Q: What does rVV10 give for W3Se2Te4 (space group P-6m2, hexagonal)?
A: The calculated E_g (direct) is 0.394 eV.

Task: estimate the HSE06+D3 result for C2HCl5 (space group Pnma, orthorhombic).
Answer: calculated E_g (direct) 6.366 eV

Task: estimate the RS-DDH result for ordered Sc0.25In0.75N (space group P-43m, cubic).
Answer: calculated E_g (direct) 2.012 eV

Q: What does MN12-L give for CaGeAs2O8 (space group C2/m, monoclinic)?
A: The calculated E_g (direct) is 3.717 eV.

Task: estimate the DD-r2SCANH result for Zn3BeSe4 (space group P-43m, cubic) (+3% uniaxial strain along [001], other dimensions held).
Answer: calculated E_g (direct) 3.174 eV

Q: What does evGW0@r2SCAN give for ordered In0.2Ga0.8P0.2Sb0.8 (space group I-4, tetragonal) (on the lattice of InAl4PSb4)?
A: The calculated E_g (direct) is 0.961 eV.

Task: estimate the r2SCAN result for PdTl2F3I (space group Amm2, orthorhombic).
Answer: calculated E_g (direct) 0.871 eV

Q: What does HSEsol give for GaZn2AgO4 (space group I-42m, tetragonal)?
A: The calculated E_g (direct) is 1.767 eV.

Q: What does HSE06+D3 give for β-TeO2 (space group Pbca)?
A: The calculated E_g (direct) is 3.448 eV.
Experimentally, it has an optical gap of 3.7 eV (optical absorption).

Q: What does rVV10 give for C6H4N2O (space group P2_1/c, monoclinic) (at 0.5 GPa)?
A: The calculated E_g (direct) is 2.388 eV.

Task: estimate the PBEsol result for ordered NaBr0.5I0.5 (space group Imma, orthorhombic).
Answer: calculated E_g (direct) 3.410 eV

Task: estimate the PBEsol result for In2Ti2O7 (space group C2/m) (+2% biaxial strain in the (001) plane, other dimensions held).
Answer: calculated E_g (direct) 2.920 eV

Task: estimate the HSE06 result for cubic Hf3N4 (space group I-43d) (+1.2% uniaxial strain along [111]).
Answer: calculated E_g (direct) 1.951 eV, hole effective mass m_h* harmonically averaged over directions 0.489 m_0, elastic strain energy 1.408 meV/atom and applied uniaxial stress (σ > 0 for tension) 3.436 GPa
In experiments on unstrained Hf3N4 (cubic (c-Hf3N4), I-43d), the band gap is 1.8 eV.

Task: estimate the HSE06 result for TeOCl4 (space group I4/m, tetragonal) (on the lattice of WOCl4).
Answer: calculated E_g (direct) 2.279 eV

Task: estimate the r2SCAN result for In2Mg3P4 (space group C2/c, monoclinic) (at 6 GPa).
Answer: calculated E_g (direct) 1.460 eV

Task: estimate the HSEsol result for CaSr2Se3 (space group Cmcm, orthorhombic) (+1.12% shear strain between [001] and [010]).
Answer: calculated E_g (direct) 2.638 eV